First-principles data

formula, symmetry, case, functional, remark, result, experiment
Ti2PdPtZn2In2, P-4m2, -, r2SCAN+rVV10, -, E_form -0.4 eV atom⁻¹, -
cubic W2MnRu, No. 225, -, revTPSS, -, volume 14 Å^3/atom, -
tetragonal LiSr2AsO, No. 123, -, HSE12s, -, CBM effective mass 0.23 m0, -
hexagonal ordered Mg0.5Zn0.5O, No. 187, under 4.5 GPa, DFT-PBEsol, -, calculated lowest direct band-gap energy E_dir 2.007 eV, "Mg0.5Zn0.5O (alloy, P63mc): band gap = 4.5 eV (film)"
tetragonal ScPtCd, No. 107, lattice parameters set to ScPtAu values, AM05, -, D(E) averaged from about 0.2 eV below to about 0.2 eV above EF 0.321 states/eV per atom; avg. Fermi velocity vF 5.376 10⁵ m/s, -
rhombohedral HgBiP, No. 160, -, DFT-HSE06, -, calculated electronic band gap 0.0 eV, -
tetragonal Ti2Pt2Ag2InAl, No. 115, -, DFT-HSE06, -, D(E) averaged from about 0.2 eV below to about 0.2 eV above EF 0.308 states/eV per atom, -
hexagonal MoVSe4, No. 187, -, DFT-PBEsol, doubtful: it includes the strain energy of another functional's geometry, E_form -0.7 eV atom⁻¹, -
monoclinic Cd2Si2AsN3, No. 5, -, DFT-PBEsol, doubtful: the gap is so narrow that the bands may be inverted, hole effective mass (harmonic mean over directions) 0.697 m0, -
Ba2MnZn2As2O2, I4/mmm, +1% biaxial strain in the (001) plane, PBEsol+DMFT, -, highest long-lived on-site d-electron moment in the paramagnetic (PM) phase 4.699 μ_B; max. instantaneous d moment 4.728 μ_B, -
monoclinic CuInAg, No. 11, lattice parameters set to CuInSn values, HSEsol, -, D(E) averaged from about 0.2 eV below to about 0.2 eV above EF 0.298 states/eV per atom, -
BaZnO2, Cmcm, -, DFT-r2SCAN, -, volume 15 Å^3/atom, BaZnO2 (P3121): volume = 16.84 Å³/atom (diffraction)